First-principles data

rhombohedral La2AsBi [No. 166] by optB88-vdW => N(E) within ~0.2 eV of E_F 0.161 states/eV per atom, ⟨v_F⟩ 4.504 10⁵ m/s
rhombohedral ordered Mg0.2Cd0.8Se0.4Te0.6 [No. 160], under an applied pressure of 2 GPa by DFT-PBEsol => V/N 30.2 Å³/atom
AlCl3 [R-3], at 1.5 GPa by vdW-DF2 => lowest q = 0 optical phonon frequency ν_opt (minus sign if imaginary) 118.8 1/cm
monoclinic Bi2SrO4 [No. 12] by RS-DDH+SOC => calculated lowest direct bandgap 4.151 eV
cubic AlNiGe [No. 216], under an applied pressure of 8 GPa by PET-OMAD-S (machine-learned potential) => lowest q = 0 optical phonon frequency ν_opt (minus sign if imaginary) 238.8 1/cm
Li2BaSrAs2 [P-3m1], on the lattice of Li2BaSrP2 by rSCAN => calculated bandgap 1.18 eV
orthorhombic RhCo [No. 38] by DFT-PBEsol (remark: doubtful) => magnetic moment per atom 1.03 μB/atom
tetragonal ZnTaNb6 [No. 139] by DFT-HSE06 => calculated bandgap 0.00 eV
tetragonal RuTa2 [No. 139] by MS0 => N(E) within ~0.2 eV of E_F 0.830 states/eV per atom, ⟨v_F⟩ 4.066 10⁵ m/s
trigonal GaBaPO [No. 156] by DFT-PBEsol => lowest q = 0 optical phonon frequency ν_opt (minus sign if imaginary) 87.89 1/cm, average high-frequency dielectric constant 7.836, lattice thermal conductivity at room temperature, averaged over x, y and z 4.940 W/m-K, κ_L perpendicular to c at room temperature 5.297 W/m-K, lattice contribution to the c-axis thermal conductivity at room temperature 4.226 W/m-K, isotopically pure lattice thermal conductivity κ_pure at room temperature, averaged over x, y and z 4.968 W/m-K
trigonal InLiCs2F6 [No. 164] by r2SCAN+rVV10 => V/N 17.7 Å³/atom
monoclinic FeVNb2Ti2 [No. 12] by DFT-r2SCAN => crystal density 6.714 g/cm³, average nearest-neighbour interatomic distance 2.596 Å, a 8.295 Å, length of lattice vector b 5.453 Å, unit-cell edge length c 4.939 Å, lattice angle β of the conventional cell 120.7 deg
tetragonal ordered MgCuAs0.75P0.25 [No. 107] by DFT-r2SCAN => calculated bandgap 0.15 eV
TaFeIrAl [F-43m] by DFT-PBEsol => lowest q = 0 optical phonon frequency ν_opt (minus sign if imaginary) 165.4 1/cm
MnSb2O6 [P-31m] by DFT-HSE06 => magnetic moment per atom 0.56 μB/atom; vs expt.: saturation moment per atom 0.5444 μB (powder, in a saturating field, 2.4 K, pulsed-field magnetisation up to 25 T)
α-V2O5 [No. 59], +4.5% [010] uniaxial strain by DFT-PBEsol (remark: without LO-TO splitting) => highest-frequency Γ mode without LO–TO splitting 999 1/cm; vs expt.: unstrained V2O5 (Pmmn): highest zone-centre phonon 992 cm⁻¹ (Raman spectroscopy)